Calculated properties

Task: estimate the r²SCAN result for braunite Mn7SiO12.
Answer: unit-cell parameter a 9.448 Å and lattice constant c 18.682 Å
Experiment gives Mn7SiO12 (I41/acd) a = 9.432, c = 18.703 Å (braunite, single crystal, X-ray diffraction).

Q: What does revPBE+D3 give for Mn1 Pd1 (space group No. 221) (remark: in its own antiferromagnetic order)?
A: The net spin moment is 0.0 μ_B/atom.

Task: estimate the vdW-DF-cx result for fcc aluminum.
Answer: bulk modulus B 81 GPa
In experiments on Al (Fm-3m), the bulk modulus is 75.5 GPa (293 K).

Q: What does BLYP give for cubic copper(I) nitride?
A: The unit-cell parameter a is 3.892 Å.
Measurements on Cu3N (Pm-3m) find a = 3.817 Å (anti-ReO3).

Task: estimate the BLYP result for zabuyelite (Li2CO3) (space group C2/c).
Answer: optical permittivity ε_opt 2.34

Q: What does optB88-vdW give for high-temperature germanium disulfide?
A: The calculated direct band gap is 2.13 eV.

Task: estimate the RPBE result for hexagonal Laves phase YOs2.
Answer: enthalpy of formation -0.3 eV/atom
Experimentally, it has a formation enthalpy of -74.4 kJ/mol, or -0.257 eV/atom (powder, direct synthesis calorimetry at 1473 K).

Q: What does PBE0 give for fcc strontium?
A: The volume per atom is 56 A^3/atom.
Experiment gives it a volume of 56.32 Å³/atom (diffraction).

Task: estimate the r²SCAN+rVV10 result for Ag2 Ge1 In2 Se6 (space group No. 9).
Answer: volume per atom 26 A^3/atom
In experiments on Ag2 Ge1 In2 Se6 (Cc), the volume is 25.76 Å³/atom (diffraction).

Q: What does r²SCAN+U give for BaFeSi4O10 (space group P4/ncc)?
A: The bulk modulus B is 89 GPa.
In experiments on BaFeSi4O10 (P4/ncc), the bulk modulus is 62 GPa (gillespite I (tetragonal), single crystal, isothermal, static compression).

Q: What does vdW-DF2 give for Mo (space group Im-3m)?
A: The bulk modulus B is 226 GPa.
In experiments on it, the bulk modulus is 261 GPa (fiber).

Task: estimate the r²SCAN result for strontium digermanide (SrGe2) (space group No. 164).
Answer: enthalpy of formation -0.6 eV/atom

Task: estimate the r²SCAN result for natalyite (NaVSi2O6).
Answer: elastic modulus C44 69.5 GPa and elastic modulus C66 99.2 GPa

Task: estimate the PBEsol-1/2 result for Sr2Si5N8 (space group Pmn21) (on the r2SCAN structure).
Answer: calculated direct band gap 5.21 eV
Experimentally, it has an optical gap of 4.4 eV (approximate, reflection spectrum).

Q: What does HSEsol give for gold monoselenide (AuSe) (space group No. 12)?
A: The unit-cell parameter a is 8.628 Å, the unit-cell edge length b is 3.661 Å, the lattice constant c is 6.283 Å and the β is 105.44 deg.
Measurements on AuSe (C2/m) find a = 8.363 Å (powder X-ray diffraction, on the paper's own axes).

Task: estimate the r²SCAN+D3 result for B2 Nd3 Ni13 (space group No. 191) (remark: in its own antiferromagnetic order; 4f moments left out).
Answer: net spin moment 0.0 μ_B/atom
Experimentally, B2 Nd3 Ni13 (phase not stated) has a saturation moment per atom of 0.381 μB (4.2 K, at 9 T).

Task: estimate the vdW-DF-cx result for Ni1 Si3 Y1 (space group No. 65).
Answer: enthalpy of formation -0.8 eV/atom

Task: estimate the PBE+D3 result for cristobalite-type BPO4 (space group I-4) (remark: of the electrons alone, at long wavelengths).
Answer: refractive index n 1.63 and Δn 0.00911
Experimentally, BPO4 (I-4) has a refractive index of 1.597 (high-cristobalite type, at 589 nm, mean index) and a size of the birefringence of 0.0056 (at 589 nm).

Task: estimate the PBEsol result for P1 Re2 (space group No. 62).
Answer: orientation-averaged shear modulus G 199 GPa, tensile modulus (isotropic) 495 GPa, Poisson's ratio of a randomly oriented polycrystal 0.246, elastic modulus C11 677 GPa, elastic modulus C12 221 GPa and elastic modulus C13 207 GPa

Task: estimate the rev-vdW-DF2 result for CsCl-type LuPd (space group Pm-3m).
Answer: volume per atom 20 A^3/atom
Measurements on LuPd (Pm-3m) find a volume of 20.04 Å³/atom (diffraction).

Task: estimate the BEEF-vdW result for A15 V3Si (space group Pm-3n).
Answer: elastic modulus C33 250 GPa, elastic modulus C44 67.8 GPa and elastic modulus C66 67.8 GPa
Measurements on it find a C44 of 81 GPa (A15).

Q: What does RPBE give for AlB2-type yttrium diboride?
A: The volume per atom is 12 A^3/atom.
As measured, it has a volume of 11.98 Å³/atom (diffraction).

Task: estimate the PBE0 result for monoclinic GaTe (space group C2/m) (remark: without LO-TO splitting).
Answer: highest Γ-point phonon frequency 286 cm⁻¹
Experimentally, it has a highest zone-centre phonon of 283.8 cm⁻¹ (monoclinic, angle-resolved polarized Raman).

Q: What does LAK give for Co3 Lu1 (space group No. 166)?
A: The volume per atom is 15 A^3/atom.

Task: estimate the r²SCAN+D3 result for Ti4O7 (space group P-1).
Answer: enthalpy of formation -3.3 eV/atom
Measurements on it find a formation enthalpy of -3404.5 kJ/mol (single crystal, 298.15 K, 3rd law equilibria).

Task: estimate the PBE result for tetragonal spinel LiZnNbO4 (space group P4322).
Answer: εs 19
In experiments on it, the static permittivity is 15.6 (powder, microwave dielectric measurement).

Q: What does PBEsol give for Nd10OSe14 (space group I41/acd)?
A: The lattice constant c is 20.499 Å.
Experiment gives it a = 15.598, c = 20.629 Å (293 K, diffraction).

Q: What does G₀W₀@HSE06 give for Ba3P3O10Cl (space group Pca21) (on the r2SCAN structure)?
A: The calculated direct band gap is 8.86 eV.

Task: estimate the HSEsol result for lanthanum magnesium titanate (La2MgTiO6) (space group No. 14).
Answer: enthalpy of formation -3.5 eV/atom

Task: estimate the PBEsol result for CuSiO3·H2O dioptase.
Answer: volume per atom 10 A^3/atom
As measured, it has a volume of 9.92 Å³/atom (diffraction).

Task: estimate the PBEsol result for 2H-tungsten diselenide.
Answer: volume per atom 20 A^3/atom
Measurements on WSe2 (P63/mmc) find a volume of 20.15 Å³/atom (diffraction).

Task: estimate the r²SCAN+rVV10 result for LaTi2Al20 (space group Fd-3m).
Answer: enthalpy of formation -0.2 eV/atom